InAlSb2 in P3m1 was studied in HSE, where its volume equals 32.1 Å³ per atom.
BaSr2Zn3O6 in C2 (at 1.5 GPa) was studied in r2SCAN+SOC, where its volume equals 15.5 Å³ per atom.
Sr2GeO4 in I4/mmm (+0.5% biaxial strain in the (001) plane) was studied in PET-MAD-S 1.6 (machine-learned potential), where its volume equals 13.1 Å³ per atom.
Within SevenNet-0 (machine-learned potential), MoCrLa2O8 in C2, monoclinic (+2% uniaxial strain along [001]) is found to have a volume of 14.0 Å³ per atom.
ScInAl2N4 in P-4m2 was studied in GGA-PBEsol, where its volume equals 12.5 Å³ per atom.
Within AM05, ordered LaCN2I0.5Br0.5 in Pm, monoclinic is found to have a volume of 17.5 Å³ per atom.
Ti2Zr3Zn in P4/mmm, tetragonal was studied in r2SCAN-L, where its volume equals 19.8 Å³ per atom.
Within PET-OMat-S (machine-learned potential), ZnCu2Cl4 in P-42m, tetragonal is found to have a volume of 22.3 Å³ per atom.
When La2O3 (Ia-3) is measured, the volume is 18.62 Å³/atom (diffraction). Within SCAN, A-type La2O3 is found to have a volume of 16.3 Å³ per atom.
Within r²SCAN, MgAg2GeSSe3 in Cm is found to have a volume of 24.9 Å³ per atom.
WTiZrSi6 in P2, monoclinic was studied in AM05, where its volume equals 14.3 Å³ per atom.
Ga4BP5 in R3m, rhombohedral was studied in GFN1-xTB (tight binding), where its volume equals 20.5 Å³ per atom.
SnSi3CGe3 in Amm2, orthorhombic was studied in DFT-LDA, where its volume equals 18.0 Å³ per atom.
TaZr3 in Pmm2 was studied in r²SCAN, where its volume equals 21.8 Å³ per atom.
Mo3Bi in Pm-3n was studied in SCAN+rVV10, where its volume equals 17.1 Å³ per atom.
Within r²SCAN, LiZn2GaO4 in I-42m is found to have a volume of 11.3 Å³ per atom.
VNi in P21/m (-1.6% uniaxial strain along [010]) was studied in GGA-PBEsol, where its volume equals 11.4 Å³ per atom.
Sr3SSe2 in P-3m1, trigonal was studied in HISS, where its volume equals 29.5 Å³ per atom.
Within r²SCAN, Nb4C3N in P4/mmm, tetragonal is found to have a volume of 11.1 Å³ per atom.
Within r²SCAN, Zn2MgSrGe2 in P-3m1, trigonal (-2.4% biaxial strain in the (0001) plane) is found to have a volume of 20.2 Å³ per atom.
Within r²SCAN, InGa4AlNP5 in Cm is found to have a volume of 19.4 Å³ per atom.
Experimentally, Ni3Mo (Pmmn) has a volume of 11.90 Å³/atom (diffraction). Within r²SCAN, D022 Ni3Mo is found to have a volume of 11.6 Å³ per atom.
ordered Si0.5Sn0.5 in P6_3mc, hexagonal (-2% biaxial strain in the (0001) plane) was studied in r2SCANh, where its volume equals 26.2 Å³ per atom.
Within GGA-PBEsol, ordered PbS0.25Se0.5Te0.25 in P2/m, monoclinic is found to have a volume of 29.0 Å³ per atom.